DFT results

| Formula | Symmetry | System | experiment | Functional | Remark | Result |
|---|---|---|---|---|---|---|
| rhombohedral MnS$_2$ | R-3m | +2.4% (0001) biaxial strain | unstrained MnS2 (Pa-3): band gap 2.0 eV (approximate value quoted from Zhou et al.) | PBEsol+DMFT | - | computed E$_{gap}$ 0.79 eV |
| LaCo2As2 | Fmmm | - | LaCo2As2 (I4/mmm): saturation moment per atom 0.2 μB (single crystal, 2 K, magnetization against field) | r²SCAN+rVV10 | - | net spin moment 0.39 μB/atom |
| ZrIr2SSe5 | Cm | at 3 GPa | - | optPBE-vdW | - | V/N 20.9 A^3/atom |
| CsRbHBr | R3m | - | - | r²SCAN+D3(BJ)-ATM | - | average high-frequency dielectric constant 2.608; mean long-wavelength refractive index 1.615; n$_e$ − n$_o$ 0.011 |
| trigonal BAl$_2$P$_2$As | P3m1 | - | - | DFT-PBEsol | doubtful | conduction-band effective mass 0.33 m_e |
| tetragonal ordered Mg$_{0.5}$Cd$_{0.25}$Zn$_{0.25}$O | P4mm | - | - | revTPSS | - | reciprocal of the direction-averaged inverse hole effective mass 0.657 m_e |
| orthorhombic Si$_2$CN$_4$ | Aea2 | strained +1.5% in shear between [001] and [100] | - | GW (G0W0 from r²SCAN) | - | computed E$_{gap}$ 6.86 eV |
| LaZrGe | Fmmm | - | - | r²SCAN+SOC | - | V/N 25.5 A^3/atom |
| monoclinic ScNbO$_4$ | C2/m | - | - | DFT (LDA) | doubtful | reciprocal of the direction-averaged inverse hole effective mass 5.215 m_e |
| NaAg3TiSe4 | P-43m | - | - | DFT-PBEsol | - | total (electronic + ionic) dielectric constant 8.1 |
| hexagonal Ti$_6$AgGe | P-6m2 | - | - | r²SCAN+SOC | - | ΔE$_f$ -0.18 eV atom⁻¹ |
| tetragonal CoAl$_4$ | I4/mmm | strained +2.25% in shear between [110] and [001] | - | DFT (r2SCAN) | - | average nearest-neighbour interatomic distance 2.565 angstrom; min. Al–1NN distance 2.440 angstrom; longest Al–neighbour distance in the first coordination sphere 2.976 angstrom |
| monoclinic LaN$_2$ | C2/c | - | - | hybrid DFT (HSE06) | - | ΔE$_f$ -0.81 eV atom⁻¹ |
| BSe | R-3m | -0.8% biaxial strain in the (0001) plane | - | PET-MAD-S 1.6+D3(BJ) (machine-learned potential) | - | lowest optical phonon frequency at Γ (imaginary shown as negative) 130.5 cm⁻¹; directionally averaged lattice thermal conductivity κ$_L$ at room temperature 70.38 W m⁻¹ K⁻¹; phonon thermal conductivity κ$_{ph}$ in the plane normal to c at room temperature 103.7 W m⁻¹ K⁻¹; c-axis κ$_{lat}$ at room temperature 3.829 W m⁻¹ K⁻¹; directionally averaged lattice thermal conductivity at room temperature without isotope scattering 147.8 W m⁻¹ K⁻¹ |
| hexagonal ordered W$_{0.5}$Mo$_{0.5}$S$_2$ | P-6m2 | -2% uniaxial strain parallel to [11-20] | - | r²SCAN+D3(BJ) | - | length of lattice vector a 3.164 angstrom; c 12.39 angstrom; D$_{calc}$ 6.385 g/cm³; average nearest-neighbour interatomic distance 2.392 angstrom; min. S–1NN distance 2.389 angstrom; longest S–neighbour distance in the first coordination sphere 2.411 angstrom |
| orthorhombic NbW$_3$ | Immm | external pressure of 8 GPa | - | HISS | - | computed E$_{gap}$ 0.00 eV |